Q: What does AM05 give for Heusler Rh₂CuSn?
A: The N(E) within ~0.2 eV of E_F is 0.386 states/eV per atom and the ⟨v_F⟩ is 5.198 10⁵ m/s.

In the lab, GaSb (F-43m) shows a density of 5.613 g/cm³ (300 K).
Task: estimate the DFT (PBE) result for wurtzite GaSb (space group P6₃mc).
Answer: density ρ 5.327 g cm⁻³, mean NN distance 2.684 Å, lattice parameter a 4.373 Å, lattice constant c 7.210 Å and ⟨d_NN⟩ (Ga site, 4-fold coordination) 2.686 Å

Q: What does MACE-MPA-0 (machine-learned potential) give for MgZnO2 (space group Pmn21)?
A: The average volume per atom is 12 Å³/atom.

When K2PdCl4 (P4/mmm) is measured, a = 7.054, c = 4.108 Å (tetragonal) and the density is 2.67 g/cm³ (flotation).
Task: estimate the DFT (r2SCAN) result for K2PdCl4 (space group P4/mmm).
Answer: lattice parameter a 7.062 Å, lattice constant c 4.080 Å, density ρ 2.664 g cm⁻³, mean NN distance 2.578 Å, shortest Pd nearest-neighbour distance 2.317 Å and maximum first-shell Pd–neighbour separation r_max 2.317 Å

Task: estimate the DFT (PBEsol) result for InSc₅N₆ (space group Cm).
Answer: calculated band-gap energy 1.1 eV

Task: estimate the DFT (r2SCAN) result for Ru₃Rh (space group Pm3̄m) (+3% (110) biaxial strain).
Answer: N(E) within ~0.2 eV of E_F 1.011 states/eV per atom, ⟨v_F⟩ 5.919 10⁵ m/s, E_strain 49.09 meV atom⁻¹ and average of the two in-plane principal stresses (tension taken as positive) 18.23 GPa

Q: What does PET-OMat-S (machine-learned potential) give for AgCuNiSn (space group Pmm2)?
A: The lowest optical phonon frequency at Γ (imaginary shown as negative) is 49.33 cm⁻¹.

Experiment gives CdSO4 (Pmn21) a = 6.558, b = 4.698, c = 4.719 Å (diffraction, on the paper's own axes) and a density of 4.691 g/cm³ (293 K).
Q: What does DFT (PBEsol) give for alpha-CdSO₄?
A: The lattice parameter a is 6.544 Å, the lattice parameter b is 4.726 Å, the lattice constant c is 4.759 Å, the density ρ is 4.705 g cm⁻³ and the mean NN distance is 1.611 Å.

Q: What does PBE+D3(BJ) give for AlB2As3 (space group P-3m1) (at 3 GPa)?
A: The average volume per atom is 15 Å³/atom.

Task: estimate the DFT (PBE) result for L10 NiPd (space group P4/mmm) (shear strain of +1.2% between the [100] and [001] directions).
Answer: calculated band-gap energy 0.0 eV

When FeN (P63/mmc) is measured, the bulk modulus is 185 GPa (single crystal, single-crystal synchrotron XRD in a diamond anvil cell).
Q: What does DFT (PBEsol) give for zinc-blende FeN?
A: The bulk modulus B is 302 GPa.

Task: estimate the DFT (PBE) result for HfZrO4 (space group P4/mmm).
Answer: formation energy -3.4 eV/atom

Task: estimate the DFT (PBE) result for AgIn₂Bi (space group P4/mmm) (remark: doubtful).
Answer: N(E) within ~0.2 eV of E_F 0.444 states/eV per atom and ⟨v_F⟩ 9.409 10⁵ m/s

Task: estimate the DFT (PBE) result for WFeCo₃Cu₃ (space group P4̄m2).
Answer: magnetic moment per atom 0.5 μB/atom

Q: What does DFT (PBEsol) give for Pb2FeTaO6 (space group P4/mmm) (+0.8% biaxial strain in the (001) plane) (remark: not the ground state)?
A: The lattice parameter a is 3.974 Å, the lattice constant c is 7.955 Å, the density ρ is 9.874 g cm⁻³, the mean NN distance is 2.111 Å, the shortest Pb nearest-neighbour distance is 2.630 Å and the maximum first-shell Pb–neighbour separation r_max is 3.005 Å.

Task: estimate the CHGNet 0.3.0 (machine-learned potential) result for SiGe (space group Cm) (+1.6% biaxial (001) strain at constant perpendicular cell length).
Answer: E_strain 3.693 meV atom⁻¹ and average of the two in-plane principal stresses (tension taken as positive) 1.711 GPa

Task: estimate the MACE-MPA-0 (machine-learned potential) result for MoV (space group Cmmm).
Answer: formation energy -0.1 eV/atom

In the lab, SiC (R3m) shows a volume of 10.33 Å³/atom (diffraction).
Task: estimate the DFT (PBE) result for rock-salt SiC.
Answer: average volume per atom 8 Å³/atom

In the lab, GeBi2Te4 (R-3m) shows a volume of 29.61 Å³/atom (diffraction).
Q: What does DFT (PBE) give for GeBi₂Te₄ (space group I4̄m2)?
A: The average volume per atom is 35 Å³/atom.

Q: What does DFT (PBE) give for Ta₃Nb₂VN₆ (space group P6̄) (ε_[0001] = -1%, uniaxial)?
A: The lattice parameter a is 5.204 Å, the lattice constant c is 5.702 Å, the density ρ is 10.72 g cm⁻³, the mean NN distance is 2.075 Å, the shortest N nearest-neighbour distance is 2.039 Å and the maximum first-shell N–neighbour separation r_max is 2.169 Å.

Task: estimate the DFT (PBEsol) result for TaNbC₂ (space group P6̄m2).
Answer: formation energy -0.2 eV/atom

In the lab, BaB6 (Pm-3m) shows a = 4.289 Å (cubic) and a density of 4.25 g/cm³ (X-ray density).
Task: estimate the DFT (PBEsol) result for BaB₆ (space group Pm3̄m).
Answer: lattice parameter a 4.247 Å, density ρ 4.384 g cm⁻³, mean NN distance 1.936 Å, shortest B nearest-neighbour distance 1.738 Å and maximum first-shell B–neighbour separation r_max 1.774 Å

Q: What does RPBE give for Ge₃C (space group P6₃mc)?
A: The formation energy is 0.6 eV/atom.

Task: estimate the rev-vdW-DF2 result for Ga₂SbCl (space group P6̄m2) (0.5 GPa).
Answer: N(E) within ~0.2 eV of E_F 0.268 states/eV per atom